Cu3Fe2(SeO3)6 (P21/c): theory against experiment

Volume. Calculations give 13.45 Å³/atom with r2SCAN+U. In the lab it is 13.24 Å³/atom (293 K, diffraction).